First-principles data

[r2SCAN] hcp In: volume = 26.4 Å³ per atom [experimental value: In (I4/mmm): volume 26.02 Å³/atom (diffraction)]